Computed values

Zr6Si2P (space group P-62m), on the lattice of Zr6Al2P
functional: r²SCAN+D3(BJ)
calculated E_g: 0.00 eV

orthorhombic Ba₂Zn₄Al₂SiGe (space group Amm2, No. 38)
functional: HSE06
DOS near E_F (about ±0.2 eV): 0.288 states/eV per atom

tetragonal BaFeCoP₂ (space group I4̄m2, No. 119)
functional: HSE12s
DOS near E_F (about ±0.2 eV): 0.241 states/eV per atom

SiSSe (space group Ima2)
functional: HSE06+D3
wavenumber of the lowest-lying optical phonon at the Brillouin zone centre (negative if imaginary): 51.36 1/cm

tetragonal Hf₃TaC₂N₂ (space group P4/mmm, No. 123), same cell size and shape as Hf₃ZrC₂N₂
functional: PBEsol
resistivity ρ at 300 K: 25.9 μΩ cm

monoclinic MgCd₂BiClI₂ (space group Pm, No. 6)
functional: EV93
hole effective mass (harmonic mean over directions): 0.187 m_e

monoclinic V₄Se₃S₅ (space group Cm, No. 8)
functional: r²SCAN+D3(BJ)-ATM
atomic volume: 19.2 Å³/atom

orthorhombic Na₄LiI₅ (space group Immm, No. 71)
functional: SCAN
remark: doubtful: it includes the strain energy of another functional's geometry
E_form: -1.57 eV per atom

GaAl3PAs3 (space group Cm)
functional: LDA
calculated direct band gap: 1.607 eV

cubic TaNbCr₄ (space group F4̄3m, No. 216), same cell size and shape as HfNbCr₄
functional: r2SCAN
wavenumber of the lowest-lying optical phonon at the Brillouin zone centre (negative if imaginary): 154.9 1/cm

rhombohedral AgCuAl₄ (space group R3̄m, No. 166), same cell size and shape as RuCuAl₄
functional: HSE06
calculated E_g: 0.00 eV

hexagonal RbCdP (space group P6₃/mmc, No. 194)
functional: LDA
remark: without LO-TO splitting
top zone-centre optical mode: 286 1/cm

tetragonal CsCdTlF₄ (space group I4mm, No. 107)
functional: DD-r²SCANH+SOC
calculated E_g: 7.24 eV

tetragonal LaAu₂Ga₂ (space group I4/mmm, No. 139)
functional: LDA
DOS near E_F (about ±0.2 eV): 0.532 states/eV per atom

hexagonal Zr₃CuPd₂Al₃ (space group P6̄2m, No. 189)
functional: SevenNet-0 (machine-learned potential)
remark: doubtful: it relaxed to a cell whose proportions differ from the given one's by over 8%; without LO-TO splitting
top zone-centre optical mode: 267 1/cm

trigonal Sc₂InY₃N₆ (space group P3̄m1, No. 164)
functional: PBEsol
wavenumber of the lowest-lying optical phonon at the Brillouin zone centre (negative if imaginary): 76.21 1/cm

VNb3 (space group P4/mmm)
functional: HSE12
wavenumber of the lowest-lying optical phonon at the Brillouin zone centre (negative if imaginary): 129.2 1/cm

hexagonal MoGe₂ (molybdenum digermanide) (space group P6₂22, No. 180)
functional: PBEsol
atomic volume: 14.8 Å³/atom
lab value: MoGe2 (Pnma): volume 15.65 Å³/atom (diffraction)

hexagonal iron germanide
functional: HSEsol
calculated E_g: 0.00 eV
lab value: band gap 0 eV (hexagonal kagome (CoSn type), metallic, no gap)

cubic Ba₂AlNbO₆ (barium aluminum niobate) (space group Fm3̄m, No. 225)
functional: HSE06
E_form: -3.03 eV per atom

monoclinic HgCN₂ (mercury(II) cyanamide) (space group P2₁/c, No. 14), -2.4% axial strain in the [001] direction
functional: r²SCAN+rVV10
wavenumber of the lowest-lying optical phonon at the Brillouin zone centre (negative if imaginary): 29.96 1/cm

hexagonal LaNi₃Zn₂ (space group P6/mmm, No. 191)
functional: HSE06
atomic volume: 15.5 Å³/atom

trigonal HgBiSb (space group P3m1, No. 156)
functional: MACE-MPA-0 (machine-learned potential)
remark: doubtful: it relaxed to a cell whose proportions differ from the given one's by over 8%
atomic volume: 33.8 Å³/atom

orthorhombic La₄Pt₄Sb₃As (space group Imm2, No. 44)
functional: MACE-MPA-0 (machine-learned potential)
E_form: -1.22 eV per atom

rhombohedral LaAlIn₂O₆ (space group R3̄, No. 148)
functional: optPBE-vdW
atomic volume: 14.3 Å³/atom

hexagonal Sc₃CoAl₃Si₂ (space group P6̄2m, No. 189)
functional: MACE-MPA-0 (machine-learned potential)
c44: 97.77 GPa
max. Γ phonon freq. (computed cell): 335.5 1/cm
ν (Hill average): 0.223
longitudinal sound velocity v_l (polycrystalline): 7.506 km/s
transverse elastic wave velocity in the polycrystal: 4.482 km/s
Θ_D (elastic): 582.3 K

monoclinic HgSb₂Se₂Cl₂ (space group C2/m, No. 12)
functional: r2SCAN
calculated E_g: 1.13 eV

orthorhombic KAlS₃ (space group Cmc2₁, No. 36)
functional: r2SCAN
remark: without LO-TO splitting
top zone-centre optical mode: 512 1/cm

NbWSi2C4 (space group P3m1)
functional: AM05
atomic volume: 11.7 Å³/atom

tetragonal Sc₂Au₂CuZnAl₂ (space group P4̄m2, No. 115)
functional: GAM
atomic volume: 17.1 Å³/atom

trigonal CaCd₂Sb₂ (space group P3̄m1, No. 164), 6 GPa
functional: r2SCAN
atomic volume: 26.0 Å³/atom
lab value: CaCd2Sb2 (P-3m1) at ambient pressure: volume 28.44 Å³/atom (diffraction)

hexagonal cobalt(II) sulfide
functional: PBEsol
DOS near E_F (about ±0.4 eV): 0.778 states/eV per atom
max. Γ phonon freq. (computed cell): 407.8 1/cm